DFT results

Calculations on monoclinic In₂AlF₆ (space group C2/m) with r²SCAN+D4 yield a density of states within about 0.2 eV of the Fermi level of 0.051 states/eV per atom.
Calculations on hexagonal Ti₄InGeN₂ (space group P6̄m2) with r2SCAN meta-GGA yield a lattice constant a of 3.048 Å and a lattice constant c of 13.44 Å.
Calculations on a gold substitutional on germanium (AuGe) in scheelite HfGeO₄ (1/4 substitution) with rev-vdW-DF2 (remark: doubtful: it includes the strain energy of another functional's geometry) yield a substitution energy of 6.87 eV.
With rVV10, we obtain for a bromine substitutional on tellurium (BrTe) in orthorhombic ordered ZnSe₀.₇₅Te₀.₂₅ (space group Pmm2) (1/4 substitution) a substitution energy of -0.08 eV.
With HSE06 hybrid DFT, we obtain for CoGa2S4 (space group I-4) a calculated widest gap near the Fermi level of 3.035 eV, a calculated gap between filled and empty levels of 3.035 eV and a largest spin moment on one atom of 2.587 μB.
With r2SCAN meta-GGA, we obtain for a neutral native phosphorus interstitial (Pᵢ) in rhombohedral RbNa₂Cu₃P₂ (space group R3̄m) (simulation box of 32 atoms) a largest shift of a host atom of 1.104 Å.
Calculations on triclinic Be₂GeSiAs₃P (space group P1) with MACE-MPA-0+D3(BJ) (machine-learned potential) yield a transverse speed of sound in a polycrystal of 3.320 km/s and an elastic Debye temperature of 417.1 K.
Calculations on rhombohedral CrCl₃ (space group R3̄) with rev-vdW-DF2 yield a volume of 21.8 Å³ per atom. Measurements on CrCl3 (P3212) find a volume of 22.60 Å³/atom (diffraction).